Simulation summary

We ran r2SCAN+SOC on Ag substituting for Pt in Mg4PtSi2 (space group R-3m) (1 in 4) and found that its density of states within about 0.4 eV of the Fermi level is 0.312 states/eV per atom.

We ran PET-OMat-S (machine-learned potential) on intermetallic Pd2Ag5 (space group C2/m) and found that its shear modulus (Hill average) is 34.06 GPa, its Young's modulus (Hill average) is 92.39 GPa, its Poisson's ratio (Hill average) is 0.356, its longitudinal speed of sound in a polycrystal is 3.808 km/s, its transverse speed of sound in a polycrystal is 1.799 km/s and its elastic Debye temperature is 234.6 K.

When C substituting for N (CN) (site 2 of 8) in hafnium zirconium titanium nitride Hf2ZrTi5N8 (space group R3m) (4.17% C substitution) is calculated with SOGGA, the density of states within about 0.4 eV of the Fermi level is 0.376 states/eV per atom.

We ran PBEsol on a neutral Mg-on-Si antisite (next to 3 Cu and 6 Mg) in MgCuSi (space group P31m) (27-atom cell, from the pure elements) and found that its formation energy is 0.9 eV.

We ran PBEsol on the hafnium vanadium antimonide Hf6VSb2 (space group P-62m) and found that its density is 12.27 g/cm³, its mean distance to the nearest neighbour is 2.808 Å, its lattice constant a is 7.636 Å, its lattice constant c is 3.660 Å and its mean distance from Hf to its 2 nearest neighbours is 2.795 Å.

We ran RS-DDH on a neutral Cl vacancy (VCl) in InSbCl6 (space group P312) (calculated in a cell of 24 atoms) and found that its calculated gap between filled and empty levels is 2.193 eV, its net spin moment of the cell is 1 μB and its largest spin moment on one atom is 0.265 μB.

When a bromine-on-arsenic substitution (6-fold site) in monoclinic WAs₂ (space group C2/m, no. 12) (12.5% Br substitution) is calculated with r2SCAN, the density of states within about 0.4 eV of the Fermi level is 0.418 states/eV per atom.

We ran r2SCAN+SOC on the (010) surface of intermetallic SrLaGa2 (space group P2_1/m) (t_film = 8.7 Å) and found that its density of states within about 0.2 eV of the Fermi level is 0.917 states/eV per atom.

When the (110) surface of hafnium gallium nitride Hf3GaN (space group Cmcm) (t_film = 12.7 Å) is calculated with PBEsol, the density of states within about 0.2 eV of the Fermi level is 0.724 states/eV per atom.

We ran HSE06 on the (11-20) surface of Hf4ZnAlN2 (space group P-6m2) (6.4 Å film) and found that its work function is 3.2 eV.

We ran PBEsol on neutral antisite Co on the La sublattice (CoLa) in intermetallic LaCoNi (space group P-6m2) (calculated in a cell of 24 atoms) and found that its density of states within about 0.4 eV of the Fermi level is 1.303 states/eV per atom, its spin polarisation near the Fermi level is -27.65 %, its net spin moment of the cell is 4.898 μB and its largest spin moment on one atom is 2.005 μB.

We ran PBEsol+SOC on the (110) surface of B2 zirconium cobalt (space group Pm-3m) (t_film = 6.7 Å) (remark: not the ground state) and found that its work function is 3.9 eV.

When the (10-10) surface of intermetallic Pd3Cu (space group P6_3/mmc) (t_film = 9.3 Å) is calculated with LDA (remark: doubtful), the density of states within about 0.2 eV of the Fermi level is 1.191 states/eV per atom.

Measurements on In3PAs2 (alloy, F-43m) find a band gap of 0.7 eV (0 K, transmission edge and photoluminescence). We ran r2SCAN+SOC on In3PAs2 (space group Pm) and found that its calculated widest gap near the Fermi level is 0.276 eV and its calculated gap between filled and empty levels is 0.276 eV.

When Cu substituting for Zn (3-fold site) in Y2Zn5Si (space group P21/m) (1 in 20) is calculated with PBEsol, the density of states within about 0.4 eV of the Fermi level is 0.391 states/eV per atom.

When the (001) surface of intermetallic Sr4Sn2Bi5 (space group P2/m) (t_film = 9.9 Å) is calculated with PBEsol, the density of states within about 0.2 eV of the Fermi level is 0.608 states/eV per atom.